Calculated properties

Within DFT (r2SCAN), Ba3GeSn2O9 [P-3m1] is found to have a density ρ of 7.191 g/cm^3, a mean nearest-neighbour (NN) spacing of 2.162 Å, a cell length a of 5.732 Å, a c of 7.027 Å and an average of the 6 shortest interatomic distances from the Ge site of 1.940 Å.

Within Stillinger-Weber (force field), ordered HgS0.25Se0.25Te0.5 [P-42m] is found to have a bulk modulus K of 49 GPa.

Within rMS-RPBEl, B2 PdCu is found to have a formation energy per atom of -0.11 eV atom⁻¹. When it is measured, the formation enthalpy is -25.3 kJ/mol.

O1-NiO2 [P-3m1] was studied in vdW-DF3-opt1 (remark: doubtful: it relaxed to a cell whose proportions differ from the given one's by over 8%), where its lowest zone-centre optic mode frequency (negative when imaginary) equals 498.5 cm⁻¹.

Within DFT (r2SCAN), LiBiW2O8 [I-4] is found to have a calculated direct gap Eg,dir of 3.849 eV.

In2AlSb3 [P3m1] was studied in hybrid DFT (HSE06), where its calculated direct gap Eg,dir equals 0.790 eV.

ordered KSe0.5S0.5 [P6_3mc] (+4.5% biaxial strain parallel to (0001)) was studied in DFT-PBEsol (remark: doubtful), where its static dielectric constant equals 8.9.

Within hybrid DFT (HSE06), Mg2Al [P6_3/mmc] is found to have a calculated band gap Eg of 0.00 eV.

Within DFT-PBEsol, zinc-blende AlP [F-43m] (+3.6% [111] uniaxial strain, lateral dimensions fixed) is found to have a calculated direct gap Eg,dir of 2.669 eV. As measured, unstrained AlP (zincblende, F-43m) has a smallest direct gap of 3.63 eV (4 K, optical).

Tl2CdPbBr6 [R3] was studied in BLYP, where its effective mass of electrons equals 0.44 m_0.

Ba2CuNiGe6 [Amm2] was studied in DFT-PBEsol, where its lowest zone-centre optic mode frequency (negative when imaginary) equals 80.40 cm⁻¹.

ordered Ga0.5Al0.5N [I-42d] (-2.25% (001) biaxial strain, out-of-plane dimension fixed) was studied in DFT (r2SCAN), where its mean nearest-neighbour (NN) spacing equals 1.876 Å, its smallest first-neighbour distance of nitrogen equals 1.859 Å and its longest N–X distance (X = first-shell neighbor) equals 1.926 Å.

Within SG4, MgPt6Ag [Fm-3m] is found to have a lowest zone-centre optic mode frequency (negative when imaginary) of 93.14 cm⁻¹.

Within DFT (LDA), Al4SiC4 [P6_3mc] (-0.75% biaxial strain parallel to (0001)) is found to have a calculated band gap Eg of 1.09 eV. When unstrained Al4SiC4 (hexagonal wurtzite-type Al4SiC4, P63mc) is measured, the band gap is 2.5 eV (phase modulated spectroscopic ellipsometry).

YScIn6 [P4/mmm] was studied in hybrid DFT (HSE06), where its lowest zone-centre optic mode frequency (negative when imaginary) equals 53.12 cm⁻¹.

Within DFT-PBEsol, Au2Ag2SnSb [R3m] is found to have a single-crystal elastic constant C33 of 133.7 GPa, a single-crystal elastic constant C44 of 9.10 GPa, a polarization-averaged intraband plasma energy of 5.776 eV, an unscreened plasma energy in the basal plane of 5.800 eV, an intraband plasma frequency ωp (E ∥ c) of 5.730 eV and a ρ × λ (directional average) of 13.98 10⁻¹⁶ Ω m².

MgLaPt2Al2 [P-3m1] was studied in MACE-MPA-0 (machine-learned potential), where its Hill-averaged shear modulus GH equals 34.70 GPa, its E_VRH equals 91.65 GPa, its single-crystal elastic constant C11 equals 162.6 GPa, its single-crystal elastic constant C12 equals 84.47 GPa, its single-crystal elastic constant C13 equals 47.16 GPa and its single-crystal elastic constant C33 equals 111.7 GPa.

GeSi2 [P-3m1] (-1.5% biaxial strain parallel to (0001)) was studied in GFN1-xTB (tight binding), where its energy difference ΔE with respect to the unstrained lattice equals 5.587 meV/atom and its avg. in-plane stress (+ = tension) equals -2.668 GPa.

Within DFT (r2SCAN), Nb2WVC4 [Cm] is found to have an electron-phonon coupling constant λ of 0.750 and an electron mean free path at 300 K of 2.052 nm.

ordered Cd0.6Zn0.4S0.8Se0.2 [R3m] was studied in Stillinger-Weber (force field), where its bulk modulus K equals 74 GPa.

Within DFT (r2SCAN), Ni2RhAl [P4/mmm] is found to have a density of states within about 0.2 eV of the Fermi energy of 0.720 states/eV per atom, a ⟨vF⟩ of 3.597 10⁵ m/s, a spin polarisation in the vicinity of the Fermi level of -26.01 % and a maximum site-projected spin moment of 0.540 Bohr magnetons.

W2PtPd3 [Pmm2] was studied in DFT (r2SCAN), where its lowest zone-centre optic mode frequency (negative when imaginary) equals 77.80 cm⁻¹.

Within hybrid DFT (HSE06), B5PAsSb3 [R3m] (+1.5% biaxial strain parallel to (10-10)) is found to have a c of 44.09 Å, a density ρ of 5.408 g/cm^3, a mean nearest-neighbour (NN) spacing of 2.118 Å, a smallest first-neighbour distance of boron of 1.957 Å, a longest B–X distance (X = first-shell neighbor) of 2.310 Å and a strain perpendicular to the (10-10) plane of -0.481 %.

Within r²SCAN+SOC, TiV2C2 [C2/m] is found to have a volume of 11.1 Å³ per atom.